- NbRhCo4 (space group F-43m): LDA (remark: doubtful: it includes the strain energy of another functional's geometry) ΔEf -0.14 eV atom⁻¹
- V2Ni2PtPd (space group Pmm2), -1.5% biaxial strain in the (100) plane: r2SCAN lattice constant a 2.707 Å, b lattice parameter 3.533 Å, unit-cell edge length c 7.880 Å, ρ 11.47 g/cm³, average nearest-neighbor distance 2.545 Å, shortest Pd–neighbor distance in the first coordination shell 2.563 Å
- LiSrP (space group R-3m, No. 166): PBEsol harmonic mean of the directional hole effective masses 0.704 m_e, GH 15.64 GPa, Young's modulus (Voigt–Reuss–Hill average) 41.17 GPa, elastic stiffness constant C11 67.66 GPa, elastic stiffness constant C12 18.92 GPa
- Y6Al2N (space group Fm-3m, No. 225): r2SCAN (remark: doubtful: two programs disagree under PBEsol) electron-phonon mass enhancement parameter λ 0.721
- Y2LuCd3 (space group P-3m1): PBEsol atomic volume 24.6 A^3/atom
- TaAlB (space group Cmcm, No. 63): r2SCAN electronic density of states near the Fermi level (within about 0.2 eV) 0.310 states/eV per atom, isotropically averaged Drude plasma energy 5.157 eV, ρ × λ (directional average) 12.34 10⁻¹⁶ Ω m²
- Ga6N2PAs3 (space group P3m1, No. 156): SOGGA11-X calculated minimum direct band gap 1.018 eV
- ZrNb3C4 (space group Pm-3m, No. 221): HSE06 atomic volume 11.4 A^3/atom
- Mg2HfRh4In (space group P4/mmm, No. 123): SCAN+rVV10 atomic volume 15.2 A^3/atom
- HfVI6 (space group C2/m, No. 12): GW (G0W0@r2SCAN) calculated energy gap 2.01 eV
- Ge6Se5Te (space group C2/m, No. 12): HSE06 calculated energy gap 0.28 eV
- NbAs2 (niobium diarsenide) (space group C2/m, No. 12), +0.5% biaxial strain in the (001) plane: optPBE-vdW atomic volume 18.9 A^3/atom [observed: unstrained NbAs2 (C2/m): volume = 18.01 Å³/atom (295 K, diffraction)]
- Cs4TlI4Cl (space group I4, No. 79), -1.6% uniaxial strain along [100]: DD-RSH-CAM calculated energy gap 6.09 eV
- Mg5SSe4 (space group R3m): PET-OMat-S (machine-learned potential) atomic volume 26.2 A^3/atom
- Rb2CdF2Cl2 (space group I4/mmm, No. 139): AM05 bulk modulus B0 26 GPa
- YZrN2 (space group P4/mmm, No. 123): MACE-MPA-0 (machine-learned potential) elastic stiffness constant C44 122.6 GPa, Poisson's ratio (Hill) 0.234, polycrystalline longitudinal elastic wave velocity vl 7.673 km s⁻¹, S-wave velocity of the polycrystalline material 4.521 km s⁻¹, Debye temperature from elastic wave velocities 629.1 K
- Cd4ZnGa (space group P4/mmm, No. 123): r2SCAN electronic density of states near the Fermi level (within about 0.2 eV) 0.315 states/eV per atom, isotropically averaged Drude plasma energy 8.972 eV, basal-plane Drude plasma energy ħω_p 9.224 eV, c-axis Drude plasma frequency 8.443 eV, ρ × λ (directional average) 8.814 10⁻¹⁶ Ω m², bulk resistivity × MFP, basal plane 8.537 10⁻¹⁶ Ω m²
- β-Ga2O3 (space group C2/m), +2% biaxial strain in the (001) plane: r2SCAN lattice constant a 12.50 Å, b lattice parameter 3.100 Å, unit-cell edge length c 5.749 Å, ρ 5.763 g/cm³, average nearest-neighbor distance 1.871 Å, shortest O–neighbor distance in the first coordination shell 1.836 Å [observed: Ga2O3 (C2/m): a = 4.982, c = 13.433 Å (298 K, on the paper's own axes); unstrained Ga2O3 (β, C2/m): density = 5.94 g/cm³]
- NbNiPd (space group I4mm, No. 107): RPA@r2SCAN ΔEf -0.31 eV atom⁻¹
- Au2Sn (space group I4/mmm, No. 139): PBEsol electronic density of states near the Fermi level (within about 0.2 eV) 0.285 states/eV per atom, isotropically averaged Drude plasma energy 7.289 eV, basal-plane Drude plasma energy ħω_p 7.845 eV, c-axis Drude plasma frequency 6.025 eV, ρ × λ (directional average) 11.76 10⁻¹⁶ Ω m², bulk resistivity × MFP, basal plane 10.23 10⁻¹⁶ Ω m²
- MgP2O6 (magnesium metaphosphate) (space group P-31m, No. 162): PBEsol bulk modulus B0 178 GPa
- Ca4Si2Se7S (space group Pm, No. 6): HSE06 calculated minimum direct band gap 3.349 eV
- Ca3BeN2O (space group P4/mmm, No. 123): PBEsol static relative permittivity 16.3
- TiV2Ga3 (space group Cmmm, No. 65), -2.4% uniaxial strain along [010]: r2SCAN+SOC calculated energy gap 0.00 eV
- MgZn3STe3 (space group R3m, No. 160): PBEsol+U+SOC electron band mass 0.12 m_e
- CrSiTe3 (chromium silicon tritelluride) (space group R-3, No. 148), +2.4% uniaxial strain along [1-100]: rVV10 atomic volume 28.7 A^3/atom
- Ti2Cu4Ni2B (space group I4/mmm): PBEsol atomic volume 11.7 A^3/atom
- MnIn (space group P4/mmm, No. 123): r2SCAN (remark: doubtful) frequency of the lowest Γ-point optical mode (negative values denote imaginary frequencies) 133.7 cm^-1
- ZrTi2Ag3Zn3In3 (space group Cmm2, No. 35): PBEsol+DMFT calculated energy gap 0.00 eV
- Mo (space group Im-3m), +0.5% uniaxial strain along [110]: PBEsol calculated energy gap 0.00 eV [observed: unstrained Mo (Im-3m): band gap = 0 eV (a metal, no gap)]
- h-boron nitride (space group P6_3/mmc, No. 194), -0.75% uniaxial strain along [1-100]: RS-DDH calculated energy gap 6.31 eV [observed: unstrained BN (hexagonal, P63/mmc): band gap = 6.0 eV (direct)]
- Zr2Cd3 (space group P4/nmm): MACE-MPA-0 (machine-learned potential) bulk modulus B0 66 GPa